1. Fe2CoNi (P4/mmm, #123), (110) plane strained biaxially by -4.5%: r2SCAN meta-GGA calculated band gap 0.00 eV
2. Na3Cu3Sb2Se2S6 (P1, #1): HSE06 hybrid DFT calculated band gap 1.36 eV
3. Mo2CoPt2CuAl2 (P-4m2), on the lattice of Ti2CoPt2CuAl2: N12 calculated band gap 0.00 eV
4. Au2Bi2O2SSe (P4mm): HSE06+D3 calculated band gap 0.72 eV
5. rhombohedral elemental sulfur (R-3, #148), (0001) plane strained biaxially by +1.5%: HSE06+D3 calculated band gap 3.37 eV; vs expt.: unstrained S (Fddd): band gap = 2.5 eV
6. Pd2CuSn (P4/mmm, #123): HSE06 hybrid DFT calculated band gap 0.00 eV
7. Sr2LaFe3O9 (P-3m1, #164), (0001) biaxial strain, ε_∥ = +1%, ε_⊥ = 0: r2SCAN meta-GGA calculated band gap 0.00 eV
8. MgLa2HfO6 (R-3): RS-DDH calculated band gap 6.79 eV
9. ordered MgGe0.5Si0.5N2 (I-42m, #121): HSE06 hybrid DFT calculated band gap 3.58 eV
10. Au5In2Sn (I4/mmm, #139): DFT (PBEsol) calculated band gap 0.00 eV
11. ordered In0.625Ga0.375As (Pmm2, #25): TASK calculated band gap 0.72 eV
12. Ta4PdCu (P4/mmm): HSE06 hybrid DFT calculated band gap 0.00 eV
13. double perovskite Cs2NaYbCl6: DSH (remark: 4f levels left out) calculated band gap 8.72 eV; vs expt.: Cs2NaYbCl6 (Fm-3m): optical gap = 4.12 eV (nanostructure, UV-vis absorption)
14. ordered Mg0.4Hg0.6Te (I-4m2, #119), (001) plane strained biaxially by +1.6%: CAM-B3LYP (remark: doubtful: the k-mesh, or the interpolation on it, may be too coarse) calculated band gap 3.80 eV
15. PtNi2In4 (R-3m, #166), uniaxial [0001] strain of +3%, laterally clamped: DFT (PBEsol) calculated band gap 0.00 eV
16. ReFeGe (P63/mmc, #194): DFT-LDA calculated band gap 0.00 eV